Simulation summary

orthorhombic GaN [Pbam] / r2SCAN / atomic volume: 11.6 Å³/atom; vs expt.: GaN (P63mc): volume 11.52 Å³/atom (diffraction)
orthorhombic MgVO3 [Imma] / r2SCAN+U / atomic volume: 10.9 Å³/atom; vs expt.: MgVO3 (Cmmm): volume 13.88 Å³/atom (diffraction)
YGeO3 [Pnma] / r2SCAN / atomic volume: 14.2 Å³/atom
tetragonal Pd2CuHg [P4/mmm] / r2SCAN / atomic volume: 15.3 Å³/atom
hexagonal VNiB [P-62m] / r2SCAN / atomic volume: 9.4 Å³/atom
cubic SrNb2 [Fd-3m] / r2SCAN / atomic volume: 25.0 Å³/atom
Mn4GeSe2 [I4/mmm] / r2SCANh / atomic volume: 22.3 Å³/atom
monoclinic CuGa3O6 [P2/c] / r2SCAN / atomic volume: 9.6 Å³/atom